First-principles data

* WSTe [R3m], P = 1 GPa: HSE06@PBE computed band gap 0.92 eV
* Ag$_2$AuCu [P4/mmm]: HSE06 hybrid DFT computed band gap 0.00 eV
* Y$_2$Ni$_2$Ga [Immm]: HSE06 hybrid DFT computed band gap 0.00 eV
* LuOs$_2$Al$_2$B [P4/mmm]: HSE06 hybrid DFT computed band gap 0.00 eV
* YTiO [P4/nmm], in the unit cell of ScTiO: PBEsol+SOC computed band gap 0.00 eV
* Zn$_4$SeS$_2$Te [I-4], +2% equibiaxial strain in (100): HSE06 hybrid DFT computed band gap 2.47 eV
* tetradymite-type Bi$_2$Te$_2$Se [R-3m], shear strain of +3.6% between the [11-20] and [1-100] directions: evGW0@r2SCAN computed band gap 0.62 eV; vs experimental value: unstrained Bi2Te2Se (R-3m): band gap 0.3 eV
* Cd$_2$SiO$_4$ (cadmium orthosilicate) [C2/m]: r2SCANh computed band gap 2.38 eV
* MgSnO$_3$ (magnesium metastannate) [P2$_1$/m], -1.5% equibiaxial strain in (001): SOGGA11-X computed band gap 5.21 eV; vs experimental value: MgSnO3 (phase not stated): optical gap 3.38 eV (film, direct allowed, spray-deposited from 1:1 Mg:Sn solution, annealed at 500 C, Tauc plot)
* MoFe$_4$ [Fmmm]: r2SCAN meta-GGA (remark: doubtful) computed band gap 0.00 eV
* Hf$_2$Zr$_2$CN [Cmmm]: HSE06 hybrid DFT computed band gap 0.00 eV
* B20 nickel monosilicide [P2$_1$3], -2% equibiaxial strain in (001): r2SCAN meta-GGA computed band gap 0.00 eV; vs experimental value: unstrained NiSi (Pnma): band gap 0 eV (metallic, no gap)
* Hf$_2$ZrInC [P4/mmm]: SG4 computed band gap 0.00 eV
* Ag2Ga2SSeTe2 [P1]: DD-r2SCANH computed band gap 1.58 eV
* BiSeI (bismuth selenoiodide) [P2$_1$/m]: r2SCAN+D3(BJ) computed band gap 1.61 eV; vs experimental value: BiSeI (Pnma): band gap 1.3 eV (experimental value quoted from Springer Materials)
* Pb$_2$Zn$_2$SSe$_3$ [R3m]: HISS+SOC computed band gap 1.03 eV
* Cu2In [Fd-3m]: AM05+SOC computed band gap 0.00 eV
* ω-titanium, under uniaxial strain of +2.4% in the [1-100] direction, other dimensions fixed: r2SCAN meta-GGA computed band gap 0.00 eV; vs experimental value: unstrained Ti (hexagonal): band gap 0 eV (a metal, no gap)
* stannite Cu$_2$HgSnSe$_4$ [I-42m], under uniaxial strain of +1.5% in the [110] direction, other dimensions fixed: GGA-PBEsol computed band gap 0.00 eV; vs experimental value: unstrained Cu2HgSnSe4 (tetragonal, I-42m): band gap 0.17 eV
* CsLiSO$_4$ (cesium lithium sulfate) [F-43m], in the unit cell of CsLiSeO$_4$: r2SCANh computed band gap 6.44 eV
* AlGaSnI$_6$ [R3], under uniaxial strain of -0.5% in the [1-100] direction: HSE06+D3(BJ) computed band gap 2.77 eV
* Fr$_2$Li$_3$I$_4$Br [C2/m]: SOGGA computed band gap 3.68 eV
* TlPS$_3$ [Immm]: GGA-PBEsol computed band gap 1.51 eV
* TiZrNi$_2$ [Amm2], in the unit cell of ScZrNi$_2$: HSEsol+SOC computed band gap 0.00 eV
* TiRu2RhAl2 [Cmmm], +2.4% uniaxial strain along [010], other dimensions held: DFT-LDA computed band gap 0.00 eV
* CsRbLi$_4$BiSb [Pmm2]: GW (G0W0@HSE06) computed band gap 1.51 eV
* GaAl4N2P3 [I-4m2]: PBE0 computed band gap 1.26 eV
* AlB2-type scandium diboride [P6/mmm], under uniaxial strain of +3% in the [0001] direction: HSE06 hybrid DFT computed band gap 0.00 eV; vs experimental value: unstrained ScB2 (P6/mmm): band gap 0 eV (a metal, no gap)
* Cd2SnS3 [Immm]: GGA-PBEsol computed band gap 0.00 eV
* Mg$_3$Zn$_3$S$_2$Te$_4$ [P3m1], in the unit cell of Cd$_3$Zn$_3$S$_2$Te$_4$: HISS computed band gap 1.78 eV
* Pd$_3$In [Pm-3m], under uniaxial strain of +1.6% in the [110] direction, other dimensions fixed: HSE06 hybrid DFT computed band gap 0.00 eV
* Ga$_2$Al$_5$P$_4$Sb$_3$ [R3m]: DFT-LDA computed band gap 0.00 eV